Simulation summary

We ran r2SCAN meta-GGA on SnGeO3 (R-3) and found that its cell volume per atom is 15 Å3/atom.

In experiments on Hf3N4 (I-43d), the volume is 10.75 Å³/atom (diffraction). When the hafnium nitride Hf3N4 (Cmcm) is calculated with HSE06 hybrid DFT, the cell volume per atom is 12 Å3/atom.

We ran r2SCAN+U+rVV10 on Rb2WOF6 (Cm) and found that its cell volume per atom is 20 Å3/atom.

We ran r2SCAN+rVV10 on ZnIn3AsSe4 (P1) and found that its cell volume per atom is 27 Å3/atom.

When the yttrium vanadium hydride YVH6 (C2/m) is calculated with r2SCAN meta-GGA, the cell volume per atom is 8 Å3/atom.

When Sc2Sb3Te (P4mm) is calculated with r2SCAN meta-GGA, the cell volume per atom is 25 Å3/atom.

We ran r2SCAN+rVV10 on KGaAl2SnP4 (P3m1) and found that its cell volume per atom is 23 Å3/atom.

We ran r2SCAN+rVV10 on Ca2HgAsP (Cmc21) and found that its cell volume per atom is 24 Å3/atom.